When W<sub>2</sub>Se<sub>3</sub>Te in P3m1, no. 156 (-1.2% uniaxial deformation along [1-100]) is calculated with rev-vdW-DF2, the volume is 21.6 Å³ per atom.
We ran r2SCAN on WN in Fm-3m, no. 225 and found that its volume is 10.2 Å³ per atom. Experimentally, WN (P-6m2) has a volume of 10.23 Å³/atom (diffraction).
We ran rigid-ion Morse (force field) on GeSiO4 in Cmmm (+2.4% biaxial strain in the (001) plane) and found that its volume is 9.2 Å³ per atom.
When Cs2LiAlI6 in P4/mmm is calculated with PBEsol, the volume is 38.2 Å³ per atom.
We ran CHGNet 0.3.0+D3(BJ) (machine-learned potential) on Ti<sub>2</sub>SrBaO<sub>6</sub> in P4/mmm, no. 123 (biaxial ε<sub>∥</sub> = -1.5%, (001) plane) and found that its volume is 12.2 Å³ per atom.
When Hf<sub>8</sub>O<sub>13</sub> in R-3, no. 148 (biaxial ε<sub>∥</sub> = -0.8%, (10-10) plane) is calculated with PET-MAD-S 1.6+D3(BJ) (machine-learned potential), the volume is 13.9 Å³ per atom.
When Al<sub>2</sub>Ni in I4/mmm, no. 139 is calculated with r2SCAN, the volume is 13.1 Å³ per atom.
We ran PBEsol on SnGeC<sub>2</sub> in Cm, no. 8 (biaxial ε<sub>∥</sub> = +1%, (001) plane) and found that its volume is 14.0 Å³ per atom.
When orthorhombic PtGe (-1% uniaxial deformation along [010]) is calculated with PBE, the volume is 16.8 Å³ per atom. As measured, unstrained PtGe (Pnma) has a volume of 16.08 Å³/atom (diffraction).
When SnGe<sub>2</sub>Se<sub>3</sub> in P-3m1, no. 164 (biaxial ε<sub>∥</sub> = +3%, (0001) plane) is calculated with PET-MAD-S 1.6 (machine-learned potential), the volume is 24.8 Å³ per atom.
We ran PBEsol on Ge5STe4 in I4/mmm (at 4 GPa) and found that its volume is 23.1 Å³ per atom.
When Ga<sub>4</sub>AsPSb<sub>2</sub> in Pm, no. 6 is calculated with PET-MAD-S 1.6 (machine-learned potential), the volume is 24.9 Å³ per atom.
We ran PBE on Ga<sub>3</sub>NO<sub>3</sub> in R-3m, no. 166 and found that its volume is 10.7 Å³ per atom.
We ran PBEsol on Cu<sub>3</sub>YBa<sub>2</sub>O<sub>8</sub> in P4/mmm, no. 123 (under an applied pressure of 2 GPa) and found that its volume is 11.9 Å³ per atom.
When Cd<sub>3</sub>Mg<sub>2</sub>Te<sub>5</sub> in R3m, no. 160 (-2% uniaxial deformation along [0001]) is calculated with r2SCAN, the volume is 34.3 Å³ per atom.
We ran MACE-MPA-0 (machine-learned potential) on CrTaN2 in R-3m and found that its volume is 9.5 Å³ per atom.